Measurements on NaCON (R-3c) find an optical gap of 5.06 eV (powder, UV/Vis absorption edge).
Task: estimate the r2SCAN result for NaCON in R-3c, rhombohedral.
Answer: computed band-gap energy 5.20 eV

Task: estimate the HSE06 result for AuAlO2 in R-3m.
Answer: computed band-gap energy 1.73 eV

Task: estimate the HSE06 result for GaCdSbTe in R3m, rhombohedral.
Answer: computed band-gap energy 0.69 eV

Q: What does r2SCAN+rVV10 give for SrCsPSeS3 in Pnma, orthorhombic?
A: The computed band-gap energy is 2.53 eV.

Task: estimate the r2SCAN result for NbSr3Sb3O in Pnma, orthorhombic.
Answer: computed band-gap energy 1.08 eV

Task: estimate the HSE06 result for AuSbBr4 in C2, monoclinic.
Answer: computed band-gap energy 2.84 eV

Q: What does r2SCAN give for InMgPO4 in Pna21, orthorhombic?
A: The computed band-gap energy is 3.21 eV.

Q: What does HSE06+D3 give for Na2Sn2S3 in C2/m?
A: The computed band-gap energy is 1.48 eV.

Task: estimate the HSE06 result for ScTlSe2 in P63/mmc, hexagonal.
Answer: computed band-gap energy 0.79 eV

Task: estimate the PBEsol result for HfNb3GaC3 in P3m1.
Answer: computed band-gap energy 0.00 eV

Task: estimate the HSE06 result for Sn2BF6I in P1, triclinic.
Answer: computed band-gap energy 3.90 eV

Task: estimate the an optimally tuned hybrid with spin-orbit coupling result for KAsSe2 in P-1, triclinic.
Answer: computed band-gap energy 2.37 eV

Task: estimate the r2SCAN result for Pt2Ge6Ir2S7 in Cmc21, orthorhombic.
Answer: computed band-gap energy 1.45 eV

Q: What does optB86b-vdW give for AuGeAs in Cc, monoclinic?
A: The computed band-gap energy is 0.00 eV.

Q: What does r2SCAN give for Pt2PdZnO6 in Cmmm, orthorhombic?
A: The computed band-gap energy is 1.00 eV.

Q: What does HSE06 give for sodium magnesium fluoride in R3c, rhombohedral?
A: The computed band-gap energy is 9.16 eV.